A (100) film of InP (ca. 14 Å thick) was studied in HISS, where its calculated E_gap equals 2.18 eV.
the orthorhombic CdZn3S4 (100) surface [Pmn2_1] (9.6 Å thin film) was studied in PBEsol, where its calculated E_gap equals 2.21 eV. When Cd0.25Zn0.75S (alloy, P63mc) is measured, the band gap is 3.2 eV (film, optical absorption).
Within LDA, tetragonal LiCd2GaSe4 [I-42m] is found to have a calculated E_gap of 1.17 eV.
Within HSE06, the rhombohedral MnIr2Al4 (0001) surface [R-3m] (6.7 Å thin film) is found to have a calculated E_gap of 0.00 eV.
orthorhombic Ta3W3Mo2 [Immm] was studied in HSE06, where its calculated E_gap equals 0.00 eV.
The (100) surface of SrMg2Sn2 [P4/nmm] (7.1 Å film) was studied in r²SCAN+rVV10, where its calculated E_gap equals 0.21 eV.
tetragonal Sc5GeTe4 [I4/m] was studied in HSE06, where its calculated E_gap equals 0.00 eV.
Within HSE06, tetragonal Fe3Co5 [I4/mmm] is found to have a calculated E_gap of 0.00 eV.
the monoclinic Ag4SbSe4 (110) surface [C2/m] (11.0 Å thin film) was studied in PBEsol, where its calculated E_gap equals 0.00 eV.
the tetragonal Rb2TeCl2Br4 (101) surface [I4/m] (6.1 Å thin film) was studied in r²SCAN+D4, where its calculated E_gap equals 2.62 eV.
rhombohedral Ga2SnI6 [R3] was studied in GLLB-SC, where its calculated E_gap equals 2.99 eV.
Within HISS, the monoclinic Gd2Si2O7 (010) surface [P2_1/c] (5.5 Å thin film) is found to have a calculated E_gap of 5.91 eV.